1. A15 Mo3Pt (Pm-3n): MACE-MPA-0 (machine-learned potential) volume per atom 15.7 Å^3/atom [observed: volume 15.50 Å³/atom (diffraction)]
2. ZnNbF6 (P312), neutral Nb interstitial, 24-atom cell, from the pure elements: r2SCAN+D3(BJ) defect formation energy 0.57 eV
3. MgNi2Al(110) surface (P4/mmm), t_film = 8.1 Å: HSEsol computed VBM–CBM gap 0.00 eV
4. Pd8Zn2As (Immm): PET-OMat-S (machine-learned potential) volume per atom 15.6 Å^3/atom
5. ordered Al0.25In0.75P0.25As0.25Sb0.5 (Amm2): DFT-HSE06 volume per atom 29.3 Å^3/atom
6. Au3Ag4, (001)-oriented film, ~12 Å thick, outermost Ag replaced by Pd: DFT-r2SCAN density of electronic states g(E) within roughly 0.2 eV on either side of the Fermi level 0.314 states/eV per atom
7. Sc4ZrRh5 (P4/mmm): DFT-PBEsol (remark: without LO-TO splitting) highest-frequency Γ mode without LO–TO splitting 314 cm⁻¹
8. Ni4CuRhAl8 (Cmmm): BEEF-vdW computed VBM–CBM gap 0.00 eV